Simulation summary

Cs₂NaAlF₆ [Fm3̄m, No. 225] was studied in GAM, where its volume equals 16.9 Å³/atom. In the lab, Cs2NaAlF6 (R-3m) shows a volume of 16.46 Å³/atom (diffraction).
Within r2SCAN meta-GGA, Au [Fm-3m] is found to have a resistivity at 300 K of 2.9 μΩ cm. Measurements on it find a resistivity of 2.214 μΩ cm (polycrystal, 293 K, handbook value).